Calculated properties

When Ba₃Sr₃As₂PBr₃ in Cm is calculated with DFT (r2SCAN), the atomic volume is 35.6 Å³ per atom. We ran DFT-PBEsol on Rb₃AuI₂ in I4/mmm and found that its heat of formation is -1.10 eV per atom. We ran DFT-PBEsol on In₅N₂As₂Sb in R3m and found that its atomic volume is 23.6 Å³ per atom. When BaSrZn₄ in Immm is calculated with SG4, the average DOS within approximately ±0.2 eV of the Fermi level is 0.762 states/eV per atom. As measured, AgAlO2 (Pna21) has an optical gap of 2.8 eV (give or take 0.1, at an unstated temperature, by diffuse reflectance, on a powder). We ran evGW0@PBEsol on 2H-AgAlO₂ and found that its calculated E_gap is 2.91 eV. We ran PET-OMAD-S (machine-learned potential) on Ba₂SrSeO₆ in Fm3̄m and found that its GH is 56.54 GPa, its E_Hill is 145.3 GPa, its elastic stiffness c11 is 224.0 GPa, its elastic stiffness c12 is 57.16 GPa, its elastic stiffness c44 is 43.38 GPa and its Poisson's ratio νH in the Hill approximation is 0.285. When La₂InAl in P4/mmm is calculated with DFT-PBEsol, the orientationally averaged ρλ figure of merit is 31.32 10⁻¹⁶ Ω m², the in-plane ρ0 × λ (⊥ c) is 30.68 10⁻¹⁶ Ω m², the ρλ along the c-axis is 32.67 10⁻¹⁶ Ω m², the Poisson's ratio νH in the Hill approximation is 0.292, the aggregate compressional wave velocity VP is 3.782 km/s and the polycrystalline shear wave velocity is 2.050 km/s. We ran DFT (r2SCAN) on Cs₂KAc₃Te₆ in C2/m and found that its crystal density is 5.342 g cm⁻³, its mean nearest-neighbour distance is 3.462 Å, its lattice parameter along the a axis is 8.480 Å, its lattice parameter b is 14.69 Å, its lattice constant c is 9.191 Å and its conventional unit cell angle β is 107.9 degrees. When MgSnPSb in I2₁2₁2₁ (on the lattice of MgSnPAs) is calculated with hybrid DFT (HSE06), the calculated E_gap is 1.17 eV. We ran PET-OMat-S (machine-learned potential) on CsGaBr₃ in C2/m and found that its atomic volume is 43.3 Å³ per atom. When In₄BP₂As₃ in R3m is calculated with hybrid DFT (HSE06) (remark: doubtful: it includes the strain energy of another functional's geometry), the heat of formation is -0.08 eV per atom. When ScGe₂SbSe₅ in Cm is calculated with optB88-vdW (remark: without LO-TO splitting), the highest optical phonon frequency at Γ is 226 cm-1.